[DFT-HSE06] roquesite (CuInS2): formation energy = -0.64 eV atom⁻¹ [experiment: formation enthalpy -221.7 kJ/mol, or -0.5744 eV/atom]
[vdW-DF-cx] antifluorite Li2Te: length of lattice vector a = 6.508 Å [experiment: a = 6.5 Å (fluorite, X-ray diffraction)]
[revPBE] orthoferrite YbFeO3: calculated bandgap energy = 0.00 eV [experiment: optical gap 2.1 eV (orthorhombic)]
[CAM-B3LYP] Bi2O2Se in I4/mmm, using the r²SCAN-relaxed structure: calculated bandgap energy = 3.51 eV
[BEEF-vdW, with its ensemble's spread] C49 ZrSi2: formation energy = -0.63 eV atom⁻¹ [experiment: formation enthalpy -162 kJ/mol]
[r²SCAN+D4] Ag2WO4 in Pnn2 (remark: the highest polar mode's): frequency of the q = 0 transverse optical mode = 889 cm⁻¹
[HSEsol] delafossite CuGaO2: calculated bandgap energy = 2.55 eV [experiment: band gap 2.55 eV (powder, optical absorption)]
[BLYP] ThCr2Si2-type BaPd2As2 in I4/mmm: length of lattice vector a = 4.591 Å, c = 11.498 Å [experiment: a = 4.489, c = 10.322 Å (ThCr2Si2-type tetragonal, single crystal, 300 K, powder X-ray diffraction)]
[HSEsol] cubic spinel CdIn2O4: calculated bandgap energy = 2.56 eV
[PBE+D3] lead hafnium oxide (PbHfO3) in Pbam: average volume per atom = 14.2 A^3/atom [experiment: volume 13.97 Å³/atom (diffraction)]
[HSE06+D3] perovskite KCuF3 in I4/mcm: calculated bandgap energy = 4.47 eV
[DFT-PBE] Ba4Ge3S9Cl2 in P63: formation energy = -1.41 eV atom⁻¹
[DFT-r2SCAN] orthorhombic Cr7C3: spin moment of chromium = 0.79 μB
[DFT-HSE06] gahnite (ZnAl2O4): frequency of the highest optical mode at Γ with LO–TO splitting = 837 cm⁻¹
[DFT (LDA)] corundum-type Ti2O3 in R-3c: length of lattice vector a = 4.994 Å, c = 13.755 Å [experiment: a = 5.149, c = 13.642 Å (corundum, 298 K)]
[DFT-HSE06] Ca4PrO(BO3)3 in Cm (remark: of the electrons alone, at long wavelengths): refr. index = 1.70, Δn = 0.0323
[revPBE+D3] barium erbium zinc oxide (BaEr2ZnO5) in Pnma (remark: of the electrons alone, at long wavelengths): refr. index = 2.12, Δn = 0.0236
[DFT-HSE06] portlandite (Ca(OH)2) (remark: the highest polar mode's): frequency of the q = 0 transverse optical mode = 3875 cm⁻¹
[revTPSS] SmPd2Al3 in P6/mmm: formation energy = -0.84 eV atom⁻¹
[PBE0] orthorhombic KCN in Pmmn: formation energy = -0.29 eV atom⁻¹ [experiment: KCN (Fm-3m): formation enthalpy -113 kJ/mol (298 K)]
[B3LYP] TbPO4 in I41/amd (remark: 4f levels left out): calculated minimum vertical gap between the valence and conduction bands = 8.11 eV
[B3LYP] RbInS2 in C2/c: length of lattice vector a = 11.420 Å, b = 11.419 Å, c = 15.935 Å, β angle = 100.36 ° [experiment: a = 11.065, b = 11.064, c = 15.58 Å (single crystal, 153 K, single-crystal X-ray diffraction, on the paper's own axes)]
[r²SCAN with spin-orbit coupling, by independent particles and with the shift to HSE06's gap] B1 CsF, using the r²SCAN-relaxed structure: electronic dielectric constant = 2.30 [experiment: electronic permittivity 2.17 (low temperature)]
[r²SCAN-L] MnP-type NiSi in Pnma: formation energy = -0.40 eV atom⁻¹ [experiment: formation enthalpy -86.3 kJ/mol]